Task: estimate the mBJ result for S6 Sn1 Sr2 Ti1 (space group P-3m1).
Answer: mean electron effective mass 0.70 m_e

Q: What does vdW-DF-C09 give for ordered ZrS1.5Se0.5 (space group P3m1)?
A: The mean electron effective mass is 0.62 m_e.

Task: estimate the optB88-vdW result for Br3 Cs2 F3 Pt1 (space group Fmm2).
Answer: volume 27.8 Å³/atom

Task: estimate the GFN1-xTB (tight binding) result for Ga7AlP6Sb2 (space group Pm) (-2% biaxial strain in the (001) plane).
Answer: volume 23.1 Å³/atom

Task: estimate the DFT (LDA) result for Ca4P2O (space group I4/mmm).
Answer: mean electron effective mass 0.26 m_e

Q: What does DFT (r2SCAN) give for Pd1 Si1 W1 (space group Pnma) (remark: doubtful: it includes the strain energy of another functional's geometry)?
A: The formation energy is -0.17 eV/atom.

In the lab, Te (P3121) shows a volume of 33.77 Å³/atom (diffraction).
Task: estimate the SevenNet-0 (machine-learned potential) result for trigonal Te (space group P3121) (remark: doubtful: it relaxed to a cell whose proportions differ from the given one's by over 8%).
Answer: volume 33.1 Å³/atom

Task: estimate the PET-OMAD-S+D3(BJ) (machine-learned potential) result for ordered SnS0.75Se1.25 (space group Cm).
Answer: volume 22.6 Å³/atom